B2 NiAl [Pm$\bar{3}$m] by PBE0 => elastic stiffness constant C$_{33}$ 249 GPa, elastic stiffness constant C$_{44}$ 120 GPa, elastic stiffness constant C$_{66}$ 120 GPa; vs measured: C44 = 116 GPa
α-As2Te3 [C2/m] by LAK => elastic stiffness constant C$_{33}$ 26.5 GPa, elastic stiffness constant C$_{44}$ 14.4 GPa, elastic stiffness constant C$_{66}$ 4.5 GPa
ErFeO3 [Pnma], on the r2SCAN+U structure by DFT-HSE06 (remark: on the structure from r²SCAN+U) => electronic dielectric constant 4.95
D-type Er$_2$S$_3$ by revPBE (remark: 4f levels left out) => calculated bandgap 1.6 eV; vs measured: band gap = 2.58 eV (monoclinic, single crystal)